DFT results

formula & space group & system & method & remark & theoretical band gap Eg [eV] & experiment \\
\hline
CdO4Zn3 & No. 156 & - & LDA & doubtful: the gap is so narrow that the bands may be crossed or inverted & 0.14 & CdO4Zn3 (alloy, P63mc): band gap 2.46 eV (film, near-band-edge luminescence) \\
Al2InN4Sc & No. 156 & -3% biaxial strain in (10-10), no Poisson relaxation & HSE06 & - & 2.87 & - \\
AgW & No. 221 & - & WC & - & 0.00 & - \\
GeMn3 & No. 221 & - & PBE & - & 0.00 & GeMn3 (phase not stated): band gap 0 eV (a metal, no gap) \\